Calculated properties

## In2PAs (P-4m2)
HSE06 hybrid DFT results
calculated smallest direct gap: 0.907 eV

## trigonal MgZn$_2$O$_3$ (P$\bar{3}$m1), under biaxial strain of +3% in the (0001) plane
GW (G₀W₀@PBE) results
calculated smallest direct gap: 3.151 eV
measured: MgZn2O3 (alloy, P63mc): band gap = 3.99 eV (film, optical transmission)

## monoclinic ordered Mg$_{0.5}$Zn$_{0.5}$WO$_4$ (P2), at a pressure of 12 GPa
B3LYP results
calculated smallest direct gap: 4.759 eV

## hexagonal BAs (P$\bar{6}$m2)
GFN1-xTB (tight binding) results
calculated smallest direct gap: 0.489 eV
measured: BAs (zinc blende, F-43m): smallest direct gap = 4.12 eV (300 K, spectroscopic ellipsometry)

## orthorhombic ZrGeO$_4$ (Cmmm), at a pressure of 3 GPa
HSE06@PBE results
calculated smallest direct gap: 3.295 eV

## GeSiO4 (C2)
PBE0 results
calculated smallest direct gap: 6.795 eV

## KLaSn2O6 (P4/mmm), +2% uniaxial strain along [001]
PBE+D3 results
calculated smallest direct gap: 1.609 eV

## monoclinic ordered Ag$_2$Se$_{0.5}$Te$_{0.5}$ (Pc), at a pressure of 1.5 GPa
DFT (PBEsol) results
remark: doubtful: the gap is so narrow that the bands may be crossed or inverted
calculated smallest direct gap: 0.260 eV

## tetragonal perovskite BaTiO$_3$, [001] axis strained uniaxially by -0.5%
GW (G₀W₀@LDA) results
calculated smallest direct gap: 3.903 eV
measured: unstrained BaTiO3 (P4mm): smallest direct gap = 3.05 eV (298 K, optical absorption)

## triclinic Sr$_2$CrN$_3$ (P$\bar{1}$), at a pressure of 3 GPa
HSEsol results
calculated smallest direct gap: 1.980 eV

## In3GaSe4 (P3m1)
HSE06@PBE results
calculated smallest direct gap: 0.869 eV

## GeSi11 (Cm), +3.6% biaxial strain in the (001) plane
GW (G₀W₀@PBEsol) results
calculated smallest direct gap: 1.077 eV